Compound & Space group & System & experimental value & Method & Remark & Calculated VBM–CBM gap [eV] \\
\hline
GaAl2BN4 & P3m1 & at 9 GPa & - & HSE06@PBE & - & 5.14 \\
rhombohedral Sb2Se2Te & R-3m, rhombohedral & +2% biaxial strain in the (0001) plane & - & HSE & - & 0.38 \\
tetragonal Cd4MgSe2Te3 & I-4m2, tetragonal & - & - & r2SCAN+SOC & - & 1.00 \\
hexagonal MoMnN2 & P-6m2, hexagonal & - & - & GGA-PBEsol & - & 0.00 \\
ZrPtSi & Pnma & +2.25% shear strain between [100] and [001] & - & HSE & - & 0.00 \\
AlB3N4 & Imm2 & at 1.5 GPa & - & PBE+D4 & - & 2.98 \\
tetragonal ordered Ge0.25Si0.75O2 & P-4, tetragonal & - & - & GLLB-SC & - & 9.02 \\
orthorhombic Zn2MgO3 & Cmc2_1, orthorhombic & +0.8% uniaxial strain along [010] & Zn2MgO3 (alloy, P63mc): band gap = 3.99 eV (film, optical transmission) & DFT-LDA & - & 1.29 \\
orthorhombic GaTlSeTe & Fmmm, orthorhombic & +2% uniaxial strain along [100], other dimensions held & - & HSE06@PBE & - & 0.92 \\
orthorhombic selenium & Pmma, orthorhombic & +3% biaxial strain in the (001) plane & unstrained Se (hexagonal, P3121): band gap = 1.74 eV (300 K, direct) & LDA (VWN) & - & 0.00 \\
CdZnW2O8 & P2 & - & - & HSE & - & 4.35 \\
monoclinic SnCdNa2Se4 & C2/m, monoclinic & -0.75% biaxial strain in the (010) plane & - & GGA-PBEsol & doubtful: the gap is so narrow that the bands may be crossed or inverted & 0.13 \\
SnPbSi2Ge4 & I-4 & +1% biaxial strain in the (001) plane & - & HSE & - & 0.35 \\
rock-salt zirconium mononitride & Fm-3m, cubic & - & band gap = 0 eV (a metal, no gap) & PBEsol+SOC & - & 0.00 \\
Sc2Al3BN6 & P3m1 & on the lattice of Ga2Al3BN6 & - & HSE & - & 3.30 \\
monoclinic ordered GeS0.25Se0.75 & Pm, monoclinic & +2% biaxial strain in the (001) plane & GeS0.25Se0.75 (alloy, Pnma): band gap = 1.27 eV (nanostructure, diffuse reflectance) & HSE06@PBE & - & 1.58 \\
monoclinic Nb3VTa2C6 & C2/m, monoclinic & +1.5% biaxial strain in the (100) plane & - & GGA-PBEsol & - & 0.00 \\
hexagonal ReTaS4 & P-6m2, hexagonal & on the lattice of TaReSe4 & - & LDA+SOC & - & 0.00 \\
BiF5 & I4/m & - & - & HSE06@PBE & - & 4.08 \\
trigonal AlGa5P4As2 & P3m1, trigonal & -0.8% uniaxial strain along [11-20] & - & HSE06@PBE & - & 1.00 \\
orthorhombic lithium metagermanate & Cmc2_1, orthorhombic & - & optical gap = 6.0 eV & HSE06@PBE & - & 5.57 \\
hexagonal MnBeN2 & P6_3/mmc, hexagonal & - & - & GGA-PBEsol & - & 0.00 \\
TiVSe2Te2 & - & sheet & - & HSE & - & 0.00 \\
rhombohedral ordered HgS0.6Se0.4 & R3m, rhombohedral & +2% biaxial strain in the (0001) plane & - & GGA-PBEsol & - & 0.00 \\
orthorhombic WTe3O12 & Pmm2, orthorhombic & - & - & HSEsol & - & 0.00 \\
tetragonal MoFeCa2As4 & P-4m2, tetragonal & at 6 GPa & - & GGA-PBE & - & 0.00 \\
ZrSnS4 & P2/m & - & - & HSE & - & 0.77 \\
monoclinic Ta2ZrHgO8 & Cm, monoclinic & - & - & TPSS & - & 1.84 \\
monoclinic ordered Ga0.5Al0.5N & Cm, monoclinic & - & - & HSE06@PBE & - & 4.03 \\
InYSe2Cl2 & - & sheet, on the lattice of YInTe2Cl2 & - & RPBE & - & 2.38 \\
chalcopyrite ZnSnP2 & I-42d & +3% uniaxial strain along [001], other dimensions held & unstrained ZnSnP2 (I-42d): band gap = 1.62 eV & GLLB-SC & - & 1.38 \\
rhombohedral ordered Sn0.25Si0.75 & R3m, rhombohedral & - & - & HSEsol & doubtful: the step to a band edge, which was taken from another method's bands, may not hold here & 0.59 \\